Calculated properties

FeIrCuZn [F-43m]
functional: optB88-vdW
average band velocity magnitude at E$_F$: 3.163 10⁵ m/s
spin polarisation of the electronic states near the Fermi level: -57.34 %
largest atomic spin magnetic moment: 2.821 Bohr magnetons

C16H11IO [P1], at 1 GPa
functional: GLLB-SC
remark: doubtful
hole effective mass (harmonic mean over directions): 2.727 m_e

hexagonal NaTaO$_2$ [P6$_3$/mmc]
functional: DFT-r2SCAN
hole effective mass (harmonic mean over directions): 0.652 m_e

monoclinic MgPb$_2$SnTe$_4$ [P2/m]
functional: DFT-r2SCAN
average volume per atom: 32.1 Å³/atom

gray tin (tin), +3% [001]/[110] shear strain
functional: MACE-MPA-0 (machine-learned potential)
energy difference ΔE with respect to the unstrained lattice: 1.211 meV/atom
shear stress τ: 0.359 GPa

chalcopyrite cadmium silicon arsenide [I$\bar{4}$2d]
functional: DFT-PBEsol
hole effective mass (harmonic mean over directions): 0.106 m_e
shear modulus (VRH average): 32.45 GPa
Young's modulus (Voigt–Reuss–Hill average): 83.85 GPa
second-order elastic constant C$_{11}$: 100.7 GPa
second-order elastic constant C$_{12}$: 50.62 GPa

NiIn2AlO6 [R3]
functional: DFT-PBEsol
magnetization M: 0.10 μ_B/atom

rhombohedral La$_4$PTe$_3$ [R$\bar{3}$m]
functional: DFT-PBEsol
density of states within about 0.2 eV of the Fermi energy: 0.515 states/eV per atom
relative total energy (Cmmm phase taken as zero): 0.70 meV/atom

tetragonal Au$_2$Ag$_2$Ga [P4/mbm], under uniaxial strain of -2% in the [110] direction
functional: DFT-PBEsol
optical reflectivity at a wavelength of 589 nm: 77.28 %
index of refraction n for 589 nm light: 1.080
589 nm extinction coefficient: 3.833
index of refraction n for 193 nm light: 1.225
193 nm extinction coefficient: 1.437

cubic spinel zinc gallate
functional: DFT-r2SCAN
computed band gap: 3.16 eV

orthorhombic silver copper sulfide (AgCuS) [Ima2]
functional: rev-vdW-DF2
average volume per atom: 19.2 Å³/atom
observed: AgCuS (Pmc21): volume = 17.58 Å³/atom (13 K, diffraction)

Ti2CoCuAl4 [R-3m], -0.5% biaxial strain in the (11-20) plane
functional: EAM (force field)
energy difference ΔE with respect to the unstrained lattice: 0.215 meV/atom
mean biaxial stress (tension positive): -0.397 GPa

IrAg2Cu2Al5 [Cm]
functional: DFT-HSE06
density of states within about 0.2 eV of the Fermi energy: 0.219 states/eV per atom

orthorhombic CoPtPd$_2$ [Pmm2]
functional: HSEsol
density of states within about 0.2 eV of the Fermi energy: 0.470 states/eV per atom
spin polarisation of the electronic states near the Fermi level: -25.36 %
largest atomic spin magnetic moment: 2.488 Bohr magnetons

NaCl-type indium phosphide, under uniaxial strain of +0.8% in the [110] direction
functional: GAM
average volume per atom: 21.8 Å³/atom
observed: unstrained InP (F-43m): volume = 25.27 Å³/atom (diffraction)

ilmenite cadmium titanate [R$\bar{3}$], under 6 GPa pressure
functional: DFT-PBEsol
average volume per atom: 11.3 Å³/atom
observed: CdTiO3 (R-3) at ambient pressure: volume = 11.85 Å³/atom (diffraction)

monoclinic Al$_2$F$_3$ [C2/m]
functional: r2SCAN-L
density of states within about 0.2 eV of the Fermi energy: 0.058 states/eV per atom

TaW4 [I4/m]
functional: EAM (force field)
shear modulus (VRH average): 135.6 GPa
Young's modulus (Voigt–Reuss–Hill average): 350.2 GPa
second-order elastic constant C$_{11}$: 458.3 GPa
second-order elastic constant C$_{12}$: 185.6 GPa
second-order elastic constant C$_{13}$: 197.1 GPa
second-order elastic constant C$_{33}$: 445.9 GPa
observed: Ta0.2W0.8 (alloy, Im-3m): Young's modulus = 321 GPa (polycrystal, powder metallurgy, read from smoothed curve)

ZrRuFeGe [F-43m]
functional: DFT-r2SCAN
bulk elastic modulus: 211 GPa

monoclinic Ca$_2$Fe$_2$Ge$_2$C [C2/m]
functional: PET-OMat-S (machine-learned potential)
bulk elastic modulus: 73 GPa

cubic PtFe$_{15}$ [Pm$\bar{3}$m], +1% [001] uniaxial strain, lateral dimensions fixed
functional: DFT-r2SCAN
magnetization M: 2.48 μ_B/atom

BaTi2InO6 [Cm]
functional: DFT-r2SCAN
heat of formation: -2.84 eV/atom

orthorhombic K$_2$CuAgHf$_2$S$_6$ [Amm2]
functional: DFT-HSE06
computed band gap: 1.78 eV

orthorhombic Mn$_4$C$_3$O [Cmmm]
functional: HSEsol
largest atomic spin magnetic moment: 3.470 Bohr magnetons